{"formula": "TiNiSi4", "sg": "R-3m", "xc": "PBE", "remark": "doubtful: it includes the strain energy of another functional's geometry", "energy of formation [eV/atom]": -0.35}
{"formula": "Zr3Nb2N5", "sg": "R-3m, No. 166", "xc": "rev-vdW-DF2", "remark": "doubtful: it includes the strain energy of another functional's geometry", "energy of formation [eV/atom]": -1.71}
{"formula": "Ta5P6", "sg": "P63/mcm, No. 193", "xc": "PBE", "energy of formation [eV/atom]": -0.56}
{"formula": "Cs3NbAl2C3", "sg": "P-62m", "xc": "SevenNet-l3i5 (machine-learned potential)", "energy of formation [eV/atom]": 0.40}
{"formula": "Sc5Ga2N7", "sg": "C2/m, No. 12", "xc": "r2SCAN", "remark": "doubtful: it includes the strain energy of another functional's geometry", "energy of formation [eV/atom]": -1.59}
{"formula": "Hf2Ti2CN3", "sg": "Pmm2, No. 25", "xc": "WC", "remark": "doubtful: it includes the strain energy of another functional's geometry", "energy of formation [eV/atom]": -1.86}
{"formula": "SnPtS4", "sg": "P2/m", "xc": "MACE-MPA-0+D3(BJ) (machine-learned potential)", "energy of formation [eV/atom]": -0.50}
{"formula": "Ca2AlSb", "sg": "Amm2, No. 38", "xc": "PBEsol", "energy of formation [eV/atom]": -0.61}
{"formula": "BaAl2HfO6", "sg": "P4/mmm, No. 123", "xc": "r2SCAN+rVV10", "energy of formation [eV/atom]": -3.21}
{"formula": "K5Cd2As3", "sg": "I4/mmm, No. 139", "xc": "MS2", "remark": "doubtful: it includes the strain energy of another functional's geometry", "energy of formation [eV/atom]": -0.24}
{"formula": "lithium tantalate", "sg": "P4/mbm, No. 127", "xc": "LDA", "remark": "doubtful: it includes the strain energy of another functional's geometry", "energy of formation [eV/atom]": -2.92, "experiment": "LiTaO3 (hexagonal, R3c): formation enthalpy = -1419.2 kJ/mol (298 K)"}
{"formula": "yttrium scandate", "sg": "P3m1, No. 156", "xc": "WC", "energy of formation [eV/atom]": -3.68}
{"formula": "Ta2O5", "sg": "Pmmn", "xc": "LAK", "remark": "doubtful: it includes the strain energy of another functional's geometry", "energy of formation [eV/atom]": -3.21, "experiment": "Ta2O5 (phase not stated): formation enthalpy = -2089.2 kJ/mol"}
{"formula": "La2Pd4Ga3Al3", "sg": "P6/mmm, No. 191", "xc": "PBE", "energy of formation [eV/atom]": -0.80}
{"formula": "TiZr2Se6", "sg": "Immm, No. 71", "xc": "WC", "remark": "doubtful: it includes the strain energy of another functional's geometry", "energy of formation [eV/atom]": -0.99}
{"formula": "Pb2SnTiO6", "sg": "P4/mmm, No. 123", "xc": "rSCAN", "remark": "doubtful: it includes the strain energy of another functional's geometry", "energy of formation [eV/atom]": -2.10}
{"formula": "GeY2Sb2Te7", "sg": "P3m1, No. 156", "xc": "rev-vdW-DF2", "energy of formation [eV/atom]": -0.65}
{"formula": "PtRhNiAl3", "sg": "P3m1", "xc": "PBEsol", "energy of formation [eV/atom]": -0.89}
{"formula": "D023 HfAl3", "sg": "I4/mmm", "xc": "MACE-MPA-0 (machine-learned potential)", "energy of formation [eV/atom]": -0.39, "experiment": "formation enthalpy = -148 kJ/mol (powder, 300 K, high-temperature direct drop calorimetry)"}
{"formula": "AuInSeTe", "sg": "R3m, No. 160", "xc": "SevenNet-0 (machine-learned potential)", "energy of formation [eV/atom]": -0.28}
{"formula": "InGaAs2", "sg": "Cm, No. 8", "xc": "PBE", "energy of formation [eV/atom]": -0.30}
{"formula": "ZrNbSi2", "sg": "Pmmm, No. 47", "xc": "r2SCAN", "energy of formation [eV/atom]": -0.42}
{"formula": "Na12Hg2CuAgO8", "sg": "Amm2", "xc": "r2SCAN", "energy of formation [eV/atom]": -1.10}
{"formula": "GaAl4P5", "sg": "Imm2, No. 44", "xc": "LDA", "energy of formation [eV/atom]": -0.57}
{"formula": "TiGe3O8", "sg": "Cmmm", "xc": "MACE-MPA-0 (machine-learned potential)", "energy of formation [eV/atom]": -2.12}
{"formula": "Ga4AlSbAs4", "sg": "I-4m2, No. 119", "xc": "PBE+D3(BJ)", "remark": "doubtful: it includes the strain energy of another functional's geometry", "energy of formation [eV/atom]": -0.27}
{"formula": "Hf2ZrGeO8", "sg": "R3m, No. 160", "xc": "SevenNet-0 (machine-learned potential)", "energy of formation [eV/atom]": -2.83}
{"formula": "Rb4SnPtBr12", "sg": "P-3m1, No. 164", "xc": "PBE", "energy of formation [eV/atom]": -1.21}
{"formula": "ScAlN2", "sg": "P-3m1, No. 164", "xc": "LDA", "remark": "doubtful: it includes the strain energy of another functional's geometry", "energy of formation [eV/atom]": -2.12}
{"formula": "VGe2Sb", "sg": "P3m1, No. 156", "xc": "r2SCAN+D3(BJ)", "energy of formation [eV/atom]": 0.32}
{"formula": "ScGe2TaS6", "sg": "Fm-3m", "xc": "PET-OMat-S (machine-learned potential)", "energy of formation [eV/atom]": -0.36}
{"formula": "defect chalcopyrite cadmium gallium selenide", "sg": "I-4, No. 82", "xc": "r2SCAN+rVV10", "remark": "doubtful: it includes the strain energy of another functional's geometry", "energy of formation [eV/atom]": -0.72}